First-principles data

Q: What does r2SCAN give for V3C (Pnma)?
A: The real part of the dielectric function at 633 nm is 3.3 and the Im(ε) at 633 nm is 29.

Q: What does r²SCAN+rVV10 give for Rb5HCl4 (Immm)?
A: The electric field gradient V_zz at H is -0.026 ×10²¹ V/m², the H-site field-gradient asymmetry parameter is 0.78, the magnitude of the H quadrupole coupling constant is 0.0018 MHz and the highest NQR transition frequency for H is 0.0017 MHz.

Task: estimate the r2SCAN result for Nb13Au3 (Amm2).
Answer: niobium 4d density of states at the Fermi energy per eV per niobium atom 0.75 and gold 5d density of states at the Fermi energy per eV per gold atom 0.14

Q: What does r2SCAN give for VNi4Pd3 (I4/mmm)?
A: The Curie point is 102 K, the mean-field estimate of the ordering temperature is 127 K, the Curie–Weiss θ is 127 K and the total magnon bandwidth W_mag is 135 meV.

Q: What does r2SCAN give for RbRhAs2O7 (P-1)?
A: The effective mass of electrons at an angle of 5° to the crystallographic b axis is 0.62 mₑ, the electron m* at 6° relative to the a–b plane normal is 4.6 mₑ and the m_e* (14° from [100]) is 17 mₑ.

Task: estimate the r2SCAN result for the 237Np Mössbauer spectrum of K2NpCl7 (C2/c).
Answer: Np isomer shift δ (vs. NpAl2) -22 mm/s

Experimentally, PrCu2In (Fm-3m) has a volume of 19.40 Å³/atom (diffraction).
Q: What does r2SCAN give for L21 PrCu2In?
A: The volume per atom is 19 Å^3/atom.

Q: What does r2SCAN give for Ti3O (P-31c)?
A: The real part of the dielectric function at 633 nm is 1.7 and the Im(ε) at 633 nm is 25.

Task: estimate the r2SCAN result for SrHgF4 (P4/mmm).
Answer: n-type DOS effective mass 0.53 mₑ, conduction-band effective DOS at room temperature 9.8e+18 per cm³, hole effective mass m_p* 4.1 mₑ, m_h* (DOS) 5.8 mₑ, effective valence band density of states (300 K) 3.5e+20 per cm³ and energy separation ΔE to the next valence band 0.00 eV

Q: What does r2SCAN give for Ca2Ni3CuGa4 (P-4m2)?
A: The spectral width of the indefinite-permittivity range is 0.00 eV and the mean imaginary part of the interband dielectric function from 800 to 2500 nm is 42.

Q: What does r²SCAN+U give for LiVP2O7 (P21)?
A: The shear modulus G is 49.0 GPa, the elastic modulus is 119 GPa, the negative ratio of transverse to axial strain is 0.21, the D_calc is 2.96 g/cm³, the incompressibility K is 62.5 GPa and the universal anisotropy is 0.90.

Q: What does r²SCAN+rVV10 shifted to the HSE06 gap give for Tl2Pb(SeO4)2 (R-3m)?
A: The refractive index for 589 nm light polarised normal to the c axis is 2.06 and the refractive index along the c axis at 589 nm is 2.10.

Q: What does r2SCAN give for LaCuAuSi2 (I-4m2)?
A: The g(E_F) is 0.26 per eV per atom.

Q: What does r2SCAN give for Cr2FePt9 (P4/mmm)?
A: The shortest Cr–Pt distance is 2.73 Å, the shortest Fe–Pt distance is 2.74 Å and the nearest-neighbour spacing d(Pt–Pt) is 2.74 Å.

Q: What does r²SCAN+rVV10 give for SrCaHgP2 (Cmc21)?
A: The magnitude of the Ca quadrupole coupling constant is 1.16 MHz and the highest NQR transition frequency for Ca is 0.247 MHz.

Task: estimate the r²SCAN+rVV10 result for CsMnAs (P4/nmm).
Answer: Pugh's ductility index (B/G) 1.27, longitudinal speed of sound 3.13 km s⁻¹, transverse elastic wave velocity v_t 1.94 km s⁻¹, average sound velocity 2.14 km s⁻¹, Debye temp. 209 K and lower limit of lattice thermal conductivity 0.42 W m⁻¹ K⁻¹

Q: What does r2SCAN give for Sr2AlSi3 (Imm2)?
A: The C44 is 51.2 GPa, the C55 is 44.3 GPa and the C66 is 49.2 GPa.

Q: What does r2SCAN give for YbSi3 (I4/mmm)?
A: The absorptive part of the interband relative permittivity at 0.5 eV is 70, the absorptive part of the interband relative permittivity at 0.75 eV is 56, the absorptive part of the interband relative permittivity at 1 eV is 58, the absorptive part of the interband relative permittivity at 1.25 eV is 53, the absorptive part of the interband relative permittivity at 1.5 eV is 38 and the absorptive part of the interband relative permittivity at 2 eV is 32.

Task: estimate the r²SCAN+rVV10 result for RbKS (Pnma).
Answer: effective mass of holes in the b direction 1.6 mₑ, effective mass of holes in the a direction 5.9 mₑ and m_h* (∥ c) 9.4 mₑ

Q: What does r2SCAN give for Pd6In2B (P4/mmm)?
A: The volume per atom is 15 Å^3/atom.

Task: estimate the r2SCAN result for Sr4SnBi (P4/mmm).
Answer: calculated bandgap 0.0 eV

Q: What does r2SCAN give for TiNiRhGe (I-4m2)?
A: The magnetisation μ_0M is 0.22 T and the Fermi-level spin polarization is 24 %.

Q: What does r2SCAN give for MgRuSn2 (Cmcm)?
A: The absolute local spin moment on Ru including SOC is 0.22 μ_B.

Task: estimate the r2SCAN result for Mg14ZnGa (Amm2).
Answer: shortest Mg–Zn distance 2.96 Å, shortest Mg–Ga distance 2.97 Å and nearest-neighbour spacing d(Mg–Mg) 3.04 Å

Q: What does r2SCAN give for MoNiPd (Imm2)?
A: The L* (CIELAB colour) is 83, the a* (CIELAB colour) is 0.00, the CIELAB b* is -4 and the CIELAB chroma C* is 4.

Q: What does r²SCAN + spin-orbit coupling give for Cs3(SeO4)F (I4/mcm)?
A: The spin-splitting energy ΔE (VB) is 0.00 meV, the α (VB spin splitting) is 0.00 eV Å, the SOC-induced conduction-band spin splitting is 0.00 meV and the spin-splitting strength α in the conduction band is 0.00 eV Å.

Task: estimate the r²SCAN+rVV10 result for Ba2AuAl (R3m).
Answer: (ρλ)_max (worst transport axis) 49.9 ×10⁻¹⁶ Ω m² and spin polarisation of the current -5 %

Q: What does r2SCAN give for Ba2Mg(OH)6 (P21/c)?
A: The calculated bandgap is 5.4 eV.

Task: estimate the r²SCAN+rVV10 result for C6H4O4N2·2H2O (P-1).
Answer: energy separation ΔE to the next valence band 0.52 eV

Q: What does r2SCAN give for La9Co2In3 (P-3m1)?
A: The reflectance trough wavelength is 390 nm and the reflectance R(λ_dip) is 47 %.

Task: estimate the r²SCAN+rVV10 result for BaSeF (C2/m).
Answer: effective electron mass at 23° to the a* axis 1.3 mₑ, electron effective mass along a direction 23° from [001] 2.7 mₑ and m_e* along b 4.4 mₑ

Task: estimate the r2SCAN result for CsEuF3 (Pm-3m).
Answer: number of electrons in occupied 2p states per F atom 5.6 and mean energy of the filled fluorine 2p states measured from the Fermi level -7.64 eV